MnZn3 (space group Pm-3m) | PBEsol (remark: not the ground state) | mean atomic volume 13.0 Å³/atom; vs experiment: volume 14.38 Å³/atom (diffraction)